Ga2AlAs3 (P3m1), on the lattice of Ga2AlP3; r2SCAN; hole effective mass (harmonic mean over directions): 0.216 m₀
rhombohedral InAlO3 (R32, No. 155); PBE (remark: doubtful); hole effective mass (harmonic mean over directions): 1.820 m₀
cubic ordered Ge0.5Si0.5O2 (F-43m, No. 216); PBE (remark: doubtful); hole effective mass (harmonic mean over directions): 1.607 m₀
cubic ordered LiBr0.75Cl0.25 (Pm-3m, No. 221); r2SCAN; hole effective mass (harmonic mean over directions): 0.969 m₀
monoclinic Ca2Mg4AsBi3 (Cm, No. 8), uniaxial strain ε = +1.2% along [001]; SCAN; hole effective mass (harmonic mean over directions): 0.123 m₀
lisitsynite (KBSi2O6), at a pressure of 3 GPa; PBEsol (remark: doubtful); hole effective mass (harmonic mean over directions): 9.295 m₀
monoclinic Ge2SiN4 (Pm, No. 6), uniaxial strain ε = +2% along [010]; LDA (remark: doubtful); hole effective mass (harmonic mean over directions): 1.214 m₀; E(ε) − E(0): 5.754 meV atom⁻¹
monoclinic SnGeSi10 (Cm, No. 8), (100) biaxial strain, ε = -2%; GLLB-SC; hole effective mass (harmonic mean over directions): 0.226 m₀
AlGa3N4 (P3m1), -2.25% uniaxial strain along [11-20]; AM05; hole effective mass (harmonic mean over directions): 0.501 m₀; E(ε) − E(0): 5.325 meV atom⁻¹; uniaxial normal stress (compression negative): -6.782 GPa
orthorhombic Ba3Ti2SnO9 (Cmmm, No. 65), at a pressure of 10 GPa; LAK (remark: doubtful); hole effective mass (harmonic mean over directions): 1.239 m₀
orthorhombic Pb3Zr2TiO9 (Amm2, No. 38), (100) biaxial strain, ε∥ = -4.5%, ε⊥ = 0; PBE (remark: doubtful); hole effective mass (harmonic mean over directions): 0.619 m₀
monoclinic Ge3SSeTe (Cm, No. 8); PBE (remark: doubtful); hole effective mass (harmonic mean over directions): 0.270 m₀
tetragonal InGa2YN4 (P-42m, No. 111); PBE; hole effective mass (harmonic mean over directions): 1.641 m₀; G_VRH: 49.59 GPa; Hill Young's modulus EH: 132.4 GPa; c11: 170.1 GPa; c12: 111.8 GPa
Sc2ZnSnO6 (P-6m2); PBEsol; hole effective mass (harmonic mean over directions): 4.808 m₀
HfTi3N4Cl4 (Cmm2); LDA; hole effective mass (harmonic mean over directions): 0.345 m₀
rhombohedral KLiTa2O6 (R3, No. 146), at a pressure of 6 GPa; PBEsol; hole effective mass (harmonic mean over directions): 2.236 m₀
trigonal MgAl2SiO6 (P-3m1, No. 164), (0001) biaxial strain, ε = -1.5%; PBEsol+D3(BJ); hole effective mass (harmonic mean over directions): 1.233 m₀; E(ε) − E(0): 6.080 meV atom⁻¹; mean in-plane stress (negative in compression): -6.790 GPa
hexagonal ScTlS2 (P63/mmc, No. 194); optB88-vdW; hole effective mass (harmonic mean over directions): 0.342 m₀
KAg2PS4 (I-42m), +3% biaxial strain in the (100) plane; PBEsol (remark: doubtful); hole effective mass (harmonic mean over directions): 0.665 m₀
orthorhombic YAuTi2O6 (Pmn21, No. 31); r2SCAN; hole effective mass (harmonic mean over directions): 3.360 m₀
Hf2SnGeO8 (Cmmm), +0.75% biaxial strain in the (010) plane; rev-vdW-DF2; hole effective mass (harmonic mean over directions): 1.790 m₀
orthorhombic Mg2ZrO4 (Imma, No. 74); PBE (remark: doubtful); hole effective mass (harmonic mean over directions): 1.711 m₀
tetragonal BaPb2Sn3O9 (P4/mmm, No. 123); vdW-DF-cx (remark: doubtful); hole effective mass (harmonic mean over directions): 1.337 m₀
Sn3HfZr2O9 (Cmmm); PBE; hole effective mass (harmonic mean over directions): 0.415 m₀
tetragonal Na2Zn2O3 (P43212, No. 96); PBEsol; hole effective mass (harmonic mean over directions): 0.827 m₀
trigonal ordered WS1.75Se0.25 (P3m1, No. 156), at a pressure of 2 GPa; PBE; hole effective mass (harmonic mean over directions): 0.712 m₀
orthorhombic MgZnSnO4 (Pmma, No. 51); PBE; hole effective mass (harmonic mean over directions): 2.829 m₀
tetragonal hafnium silicate (HfSiO4) (P-421m, No. 113), at a pressure of 10 GPa; LDA; hole effective mass (harmonic mean over directions): 2.068 m₀
orthorhombic BaSrZr2O6 (Amm2, No. 38); PW91; hole effective mass (harmonic mean over directions): 1.296 m₀
rhombohedral Sr3MgPtO6 (R-3c, No. 167), uniaxial strain ε = +1.6% along [1-100]; revPBE (remark: doubtful: the differences between the cells may be largely numerical noise or rounding); hole effective mass (harmonic mean over directions): 1.759 m₀
Zr3SiO8 (Immm); PBEsol; hole effective mass (harmonic mean over directions): 1.712 m₀
Lu2Si2O7 (Fd-3m); PBEsol; hole effective mass (harmonic mean over directions): 1.317 m₀; G_VRH: 146.3 GPa; Hill Young's modulus EH: 365.8 GPa; c11: 455.9 GPa; c12: 138.7 GPa [experiment: Lu2Si2O7 (beta (type C), C2/m): Young's modulus 198 GPa (ceramic, 300 K, nanoindentation)]